1. HfTiN2 (P4/nmm), 2 + 2 superlattice: MACE-MPA-0 (machine-learned potential) bulk modulus B 263 GPa
2. rock-salt LiBr (Fm-3m), at 10 GPa: PET-OMAD-S (machine-learned potential) polycrystalline longitudinal elastic wave velocity v_l 5.236 km s⁻¹, transverse elastic wave velocity in the polycrystal 2.785 km s⁻¹, θ_D from elastic constants 367.8 K [measured: LiBr (Fm-3m) at ambient pressure: longitudinal speed of sound = 3.621 km/s (isotropic speed), Debye temperature = 244 K (300 K, from elastic constants, elastic origin inferred); LiBr (rock salt, Fm-3m) at ambient pressure: transverse speed of sound = 2.059 km/s (300 K, Hill average of single-crystal elastic constants, ultrasonic pulse)]
3. NiAs-type titanium arsenide: PET-OMAD-S (machine-learned potential) modulus of rigidity (Hill average) 54.99 GPa, VRH Young's modulus 142.6 GPa, C11 168.8 GPa, C12 57.12 GPa, C13 126.0 GPa, C33 176.3 GPa
4. CHfSiV (P4/mmm), on the lattice of HfZrCSi: DFT-LDA net spin moment 0.00 μB/atom
5. SnSi3 (Fmm2), +1% biaxial strain in the (001) plane: r²SCAN computed VBM–CBM gap 0.30 eV
6. LiORb (P4/nmm): DFT-LDA electron band mass 0.45 m₀
7. MgAgBi (F-43m), on the lattice of MgAgSb: GGA-PBEsol computed VBM–CBM gap 0.00 eV
8. CsBiSe2 (R-3m): HSE computed VBM–CBM gap 1.58 eV
9. ordered Sc0.5Ga0.5N (R-3m), +0.5% biaxial strain in the (0001) plane: GGA-PBE computed VBM–CBM gap 1.50 eV
10. w-indium nitride, +3% biaxial strain in the (0001) plane: GGA-PBE mean atomic volume 16.9 Å³/atom [measured: unstrained InN (P63mc): volume = 15.39 Å³/atom (diffraction)]
11. TiRh2In (Fm-3m): GGA-PBEsol average DOS within approximately ±0.2 eV of the Fermi level 0.931 states/eV per atom, avg. Fermi velocity v_F 2.468 10⁵ m/s
12. Cu (Fm-3m): GGA-PBE mean atomic volume 12.0 Å³/atom [measured: volume = 11.81 Å³/atom (diffraction)]
13. anti-NiAs-type niobium nitride, +2% biaxial strain in the (0001) plane, other dimensions held: GGA-PBEsol lowest Γ-point phonon frequency excluding acoustic modes (imaginary reported as negative) 153.5 cm^-1, phonon-limited basal-plane resistivity at 300 K 18.16 μΩ cm, e-ph resistivity at 300 K (I ∥ c) 14.49 μΩ cm, λ_ep 0.214, electron MFP at 300 K 13.08 nm [measured: unstrained NbN (fcc, Fm-3m): resistivity = 78 μΩ cm; unstrained NbN (phase not stated): resistivity = 78 μΩ cm, electron–phonon coupling constant = 0.95 (femtosecond pump-probe reflectivity)]
14. IO3Rb (R3m): PBE+D3(BJ) mean atomic volume 18.7 Å³/atom [measured: IO3Rb (Pm-3m): volume = 18.47 Å³/atom (diffraction)]
15. calcite-type zinc carbonate, at 10 GPa: GGA-PBEsol (remark: without LO-TO splitting) ω_max(Γ) 1452 cm^-1 [measured: ZnCO3 (R-3c) at ambient pressure: highest zone-centre phonon = 1408 cm⁻¹ (powder, Raman)]
16. ScZr3 (Pm-3m): revPBE mean atomic volume 23.8 Å³/atom